{"compound": "Mg3 O4 Zn1", "space_group": "Cmmm", "method": "PBEsol", "E_f [eV/atom]": -2.4}
{"compound": "Pb3O4", "space_group": "P42/mbc", "system": "-3.6% uniaxial strain along [110]", "method": "optB88-vdW", "direction-averaged hole mass mh (harmonic mean) [m0]": 1.033}
{"compound": "Cl2 F1 La1", "space_group": "P6_3/mmc", "system": "(0001)-plane biaxial strain: +1.6%", "method": "r2SCAN+D3(BJ)", "strain energy [meV/atom]": 5.513, "average in-plane stress (tensile positive) [GPa]": 2.428}
{"compound": "In1 Mn4 Ti1", "space_group": "F-43m", "method": "PET-OMat-S (machine-learned potential)", "speed of sound (longitudinal, polycrystalline) [km s⁻¹]": 5.344, "polycrystalline shear wave velocity [km s⁻¹]": 2.734, "Debye temperature from elastic constants [K]": 385.2}
{"compound": "C1 Te14", "space_group": "R-3m", "method": "r2SCAN+rVV10+SOC", "electron effective mass m* [m0]": 0.25}
{"compound": "LiVSe2", "space_group": "R3m", "method": "PBEsol", "lowest optical phonon frequency at Γ (imaginary shown as negative) [cm-1]": 152.7}
{"compound": "Ta2Cr3Ni", "space_group": "R-3m", "method": "PET-OMat-S (machine-learned potential)", "remark": "without LO-TO splitting", "highest phonon wavenumber at q = 0 (without LO–TO splitting) [cm-1]": 341}
{"compound": "Br6 Os1 Tl1", "space_group": "R-3m", "system": "ε_[11-20] = +1.5%, uniaxial", "method": "r2SCAN", "remark": "doubtful", "electron effective mass m* [m0]": 2.08}
{"compound": "Ca2 Rh1", "space_group": "Fm-3m", "method": "PBEsol", "volume per atom [Å^3/atom]": 26}
{"compound": "cubic BaTiO3", "space_group": "Pm-3m", "method": "PBEsol", "remark": "without LO-TO splitting", "highest phonon wavenumber at q = 0 (without LO–TO splitting) [cm-1]": 467, "experimental value": "BaTiO3 (P4mm): highest zone-centre phonon = 515 cm⁻¹ (single crystal, Raman)"}
{"compound": "Ge1 Pd1 S4", "space_group": "P2/m", "method": "LDA", "remark": "doubtful: it relaxed to a cell whose proportions differ from the given one's by over 8%", "volume per atom [Å^3/atom]": 17}
{"compound": "Ga2 Mg1 Sr1 Zn2", "space_group": "P-3m1", "system": "in the SrMgAg2Ga2 lattice", "method": "r2SCAN", "nearest-neighbor distance averaged over all atoms [Å]": 2.804, "mean distance between the zinc site and the 7 closest atoms [Å]": 2.816}
{"compound": "Os1 Ta2", "space_group": "P-3m1", "method": "MACE-MPA-0 (machine-learned potential)", "E_f [eV/atom]": -0.1}
{"compound": "Co3 Fe1 Pt1", "space_group": "P2_1/m", "method": "r2SCAN", "lattice parameter along the a axis [Å]": 5.759, "lattice constant b [Å]": 3.630, "lattice parameter c [Å]": 5.786, "D_calc [g/cm^3]": 11.74, "nearest-neighbor distance averaged over all atoms [Å]": 2.468, "angle β between the conventional lattice vectors a and c [deg]": 91.05}
{"compound": "Co2 Mn1 Pd1", "space_group": "P4/nmm", "method": "HSE06", "total magnetic moment per atom [μ_B/atom]": 1.9}
{"compound": "Hf1 S2", "space_group": "P6_3/mmc", "method": "rev-vdW-DF2", "volume per atom [Å^3/atom]": 22}
{"compound": "Al2 As3 In4 N3", "space_group": "P3m1", "method": "mBEEF", "volume per atom [Å^3/atom]": 20}
{"compound": "Hf3 Pt1 S7 Se1", "space_group": "P3m1", "method": "HSE06+D3(BJ)", "electron effective mass m* [m0]": 0.52}
{"compound": "Ni7Zn3", "space_group": "C2/m", "system": "spins ferromagnetic", "method": "optB86b-vdW", "total magnetic moment per atom [μ_B/atom]": 0.2}
{"compound": "Ag1 Cu1", "space_group": "P4/mmm", "system": "ε_[100] = +2%, uniaxial", "method": "PBEsol", "volume per atom [Å^3/atom]": 14}
{"compound": "Li2ZnBr2I2", "space_group": "P1", "system": "+1% uniaxial strain along [010]", "method": "HSE06", "calculated lowest direct bandgap [eV]": 4.546, "direction-averaged hole mass mh (harmonic mean) [m0]": 1.244, "strain energy [meV/atom]": 0.107, "uniaxial tensile stress (negative in compression) [GPa]": 0.105}
{"compound": "Cu1 P1 Pt5", "space_group": "P4/mmm", "method": "PBEsol", "lowest optical phonon frequency at Γ (imaginary shown as negative) [cm-1]": 59.04}
{"compound": "Al2 As1 In8 P1 Sb8", "space_group": "C222", "method": "MACE-MPA-0 (machine-learned potential)", "E_f [eV/atom]": -0.1}
{"compound": "Bi1 P1 S1 Sr4", "space_group": "I4mm", "system": "at 2 GPa", "method": "PET-OMAD-S+D3(BJ) (machine-learned potential)", "volume per atom [Å^3/atom]": 31}